LiCuAl2 intermetallic (Fm-3m), lattice parameters set to LiPdAl2 values
functional: r2SCAN
remark: without LO-TO splitting
highest zone-center phonon: 422 cm-1

IrHfCaSrO6 (I-4)
functional: MACE-MPA-0 (machine-learned potential)
remark: without LO-TO splitting
highest zone-center phonon: 752 cm-1

GaAlP2 (P3m1), at 2 GPa
functional: PBEsol
remark: without LO-TO splitting
highest zone-center phonon: 450 cm-1

hafnium niobium titanium oxide Hf2NbTiO8 (P-42m)
functional: CHGNet 0.3.0 (machine-learned potential)
remark: without LO-TO splitting
highest zone-center phonon: 694 cm-1

scandium manganese tin silicide ScMn6Sn3Si3 (P-6m2)
functional: PET-OMat-S (machine-learned potential)
remark: without LO-TO splitting
highest zone-center phonon: 337 cm-1

Pb3ZrHf2O9 (P4/mmm)
functional: MACE-MPA-0 (machine-learned potential)
remark: without LO-TO splitting
highest zone-center phonon: 751 cm-1

tungsten molybdenum silicide W2MoSi6 (C222), +1.5% (100) biaxial strain, out-of-plane dimension fixed
functional: PBEsol
remark: without LO-TO splitting
highest zone-center phonon: 399 cm-1

In3Te2S (P-3m1)
functional: MACE-MPA-0 (machine-learned potential)
remark: without LO-TO splitting
highest zone-center phonon: 109 cm-1

L12 AuCu3 (Pm-3m), +1% uniaxial strain along [001]
functional: PBEsol
remark: without LO-TO splitting
highest zone-center phonon: 225 cm-1

rock-salt AgCl, (001) biaxial strain, ε = +0.5%
functional: LDA
remark: without LO-TO splitting
highest zone-center phonon: 140 cm-1
measured: unstrained AgCl (Fm-3m): highest zone-centre phonon 119 cm⁻¹ (25 K, far-infrared reflection)

BaC8 (Fddd)
functional: PET-OMAD-S (machine-learned potential)
remark: without LO-TO splitting
highest zone-center phonon: 1403 cm-1

hcp Sc (P63/mmc), +2.25% (10-10) biaxial strain, out-of-plane dimension fixed
functional: MACE-MPA-0 (machine-learned potential)
remark: without LO-TO splitting
highest zone-center phonon: 207 cm-1
measured: unstrained Sc (P63/mmc): highest zone-centre phonon 230.5 cm⁻¹ (inelastic neutron scattering)

AgRu3 intermetallic (Pm-3m)
functional: PBE+D3(BJ)
remark: without LO-TO splitting
highest zone-center phonon: 229 cm-1

AlPS4 (P-42c), (001) biaxial strain, ε = +1%
functional: PET-MAD-S 1.6+D3(BJ) (machine-learned potential)
remark: without LO-TO splitting
highest zone-center phonon: 587 cm-1

CuPt-ordered GaAlAs2 (R3m), -4.5% uniaxial strain along [0001]
functional: GFN1-xTB (tight binding)
remark: without LO-TO splitting
highest zone-center phonon: 345 cm-1

Sr4Pb3 intermetallic (I-43d)
functional: PET-OMat-S (machine-learned potential)
remark: without LO-TO splitting
highest zone-center phonon: 110 cm-1

barium calcium titanium oxide Ba2CaTi3O9 (Cmmm)
functional: MACE-MPA-0+D3(BJ) (machine-learned potential)
remark: without LO-TO splitting
highest zone-center phonon: 790 cm-1

potassium sulfide K2S3 (Cmc21), (001) biaxial strain, ε = +1.5%
functional: PBEsol
remark: without LO-TO splitting
highest zone-center phonon: 448 cm-1

cubic SrF2 (Fm-3m), -2.25% (001) biaxial strain, out-of-plane dimension fixed
functional: PBEsol
remark: without LO-TO splitting
highest zone-center phonon: 312 cm-1
measured: unstrained SrF2 (fluorite, Fm-3m): highest zone-centre phonon 383 cm⁻¹ (300 K)

Pd3CuSn4 intermetallic (P-3m1)
functional: PET-OMat-S (machine-learned potential)
remark: without LO-TO splitting
highest zone-center phonon: 201 cm-1

cesium palladium silver fluoride Cs2PdAgF6 (Fm-3m)
functional: PET-MAD-S 1.6 (machine-learned potential)
remark: without LO-TO splitting
highest zone-center phonon: 424 cm-1

AlYO3 (P3m1)
functional: PBE
remark: without LO-TO splitting
highest zone-center phonon: 749 cm-1

TiWCu6 (Pmm2)
functional: EAM (force field)
remark: without LO-TO splitting
highest zone-center phonon: 287 cm-1

scandium lead vanadium oxide ScPb2VO6 (P4/mmm)
functional: PET-OMat-S (machine-learned potential)
remark: without LO-TO splitting
highest zone-center phonon: 705 cm-1